rutile GeO2 (P42/mnm, no. 136) by PBEsol -> elastic constant C33 536 GPa, elastic constant C44 142 GPa, elastic constant C66 244 GPa; vs expt.: C33 = 599.4 GPa (single crystal, ultrasonics), C44 = 161.5 GPa (single crystal, ultrasonics), C66 = 258.4 GPa (rutile structure, 298 K)
rock-salt LiCl (Fm-3m) by PBEsol -> energy of formation -1.89 eV/atom; vs expt.: formation enthalpy = -408.8 kJ/mol (cubic, 298 K)
K2CuNbS4 (Fddd, no. 70) by PBE -> lattice constant a 5.576 Å, lattice constant b 13.399 Å, lattice constant c 23.555 Å; vs expt.: a = 5.585, b = 13.132, c = 23.126 Å (diffraction, on the paper's own axes)
spinel FeV2O4 by vdW-DF3-opt2 -> elastic constant C33 236 GPa, elastic constant C44 52.0 GPa, elastic constant C66 52.0 GPa
M-fergusonite SmNbO4 by RPBE -> static permittivity 17.5; vs expt.: static permittivity = 17.3 (polycrystal, 95.6% dense, Hakki-Coleman microwave resonator)
Cs2HgCl4 (Pnma, no. 62) by rev-vdW-DF2, Reuss's bound, as under hydrostatic pressure -> bulk modulus 11 GPa
CsGeB3O7 (Pna21, no. 33), structure relaxed at the r²SCAN level by LAK -> calculated least direct gap 5.44 eV; vs expt.: band gap = 5.76 eV
UO2 (Fm-3m, no. 225), cell and ions relaxed in r2SCAN+U by LAK -> calculated least direct gap 0.58 eV; vs expt.: band gap = 2.3 eV
AuBe5-type ZrNi5 (F-43m) by optB86b-vdW -> spin moment of Zr 0.00 μB, spin moment of Ni 0.00 μB
Mn4Nb2O9 (P-3c1, no. 165) by HSE06 -> lattice constant a 5.308 Å, lattice constant c 14.313 Å; vs expt.: a = 5.324, c = 14.322 Å (powder, 295 K, X-ray diffraction)
Ba-I by revPBE+D3 -> longitudinal speed of sound 2.10 km/s, transverse speed of sound 1.27 km/s, Debye temperature 102 K; vs expt.: longitudinal speed of sound = 2080 m/s (295 K), transverse speed of sound = 1160 m/s (295 K), Debye temperature = 110 K (bcc)
orthorhombic SrPbO3 (Pnma) by RPBE -> volume 15.9 Å³/atom; vs expt.: volume = 14.54 Å³/atom (diffraction)
β-Ag2MoO4 by r2SCANh (remark: the highest of several) -> LO phonon at Γ 887 cm⁻¹
orthorhombic SrHfO3 (Pnma, no. 62) by r2SCANh -> lattice constant a 5.787 Å, lattice constant b 8.153 Å, lattice constant c 5.758 Å; vs expt.: a = 4.069 Å (perovskite, on the paper's own axes)
blue gold (AuIn2) by r2SCAN0 -> lattice constant a 6.510 Å; vs expt.: a = 6.51 Å (CaF2 type)
half-Heusler TiNiSb by PBE -> spin moment of Ti 0.00 μB
half-Heusler YNiSb by PBE+D3 -> volume 20.7 Å³/atom; vs expt.: volume = 20.96 Å³/atom (diffraction)
WCl6 (R-3) by HSE06 -> volume 35.0 Å³/atom; vs expt.: volume = 25.50 Å³/atom (diffraction)
BaCuSF (P4/nmm, no. 129) by r2SCANh -> energy of formation -2.34 eV/atom
Mn2Mo3O8 (P63mc) by RPBE -> energy of formation -1.67 eV/atom
scheelite-type CaMoO4 by RPBE -> elastic constant C33 89.2 GPa, elastic constant C44 24.4 GPa, elastic constant C66 28.6 GPa; vs expt.: C33 = 126 GPa (single crystal, 293 K), C44 = 36.9 GPa (single crystal, 293 K), C66 = 45.1 GPa (tetragonal, single crystal, 298 K)
wolframite InTaO4 by optB86b-vdW -> bulk modulus 176 GPa; vs expt.: bulk modulus = 179 GPa (wolframite)
Ba3Gd2P4S16 (Pbcn, no. 60) by B3LYP (remark: in its own antiferromagnetic order) -> net moment 0.00 μB/atom
orthorhombic Ba2YCu3O7 by revPBE -> isotropic shear modulus 48.8 GPa, isotropic Young's modulus 125 GPa, isotropic Poisson's ratio 0.279, elastic constant C11 195 GPa, elastic constant C12 106 GPa, elastic constant C13 49.3 GPa; vs expt.: shear modulus = 63.09 GPa (powder, 0 K, ultrasonic pulse-echo), Young's modulus = 182 GPa (orthorhombic, 300 K, self-flux grown, AFM force spectroscopy), Poisson's ratio = 0.163 (4.2% porosity, nominal oxygen content)
BaHgSe2 (Pmc21, no. 26) by rVV10 -> energy of formation -1.16 eV/atom
Na (Im-3m, no. 229) by LDA -> longitudinal speed of sound 3.42 km/s, transverse speed of sound 1.66 km/s, Debye temperature 160 K; vs expt.: longitudinal speed of sound = 3310 m/s, or 3.31 km/s (bcc), transverse speed of sound = 1620 m/s (at 12 MHz), Debye temperature = 158 K (bcc)
α-Co (P63/mmc, no. 194) by r2SCAN0 (remark: in its own antiferromagnetic order) -> net moment 0.00 μB/atom; vs expt.: saturation moment per atom = 1.715 μB (hcp, 0 K)
orthorhombic Cu2ZnSiS4 by PBE0 -> calculated least direct gap 3.35 eV; vs expt.: smallest direct gap = 3.48 eV (wurtz-stannite, single crystal, E parallel to c, extrapolated to 0 K, piezoreflectance)
Ba4B11O20F (Cmc21, no. 36), structure relaxed at the r²SCAN level by an optimally tuned hybrid with spin-orbit coupling -> calculated least direct gap 8.54 eV
orthorhombic Cr7C3 by vdW-DF2 -> spin moment of Cr 0.00 μB
NaBaP3O9 (P212121, no. 19) by HSE06+D3 -> calculated least direct gap 7.63 eV
Ba2SmInTe5 (Cmc21) by BEEF-vdW -> energy of formation -1.35 eV/atom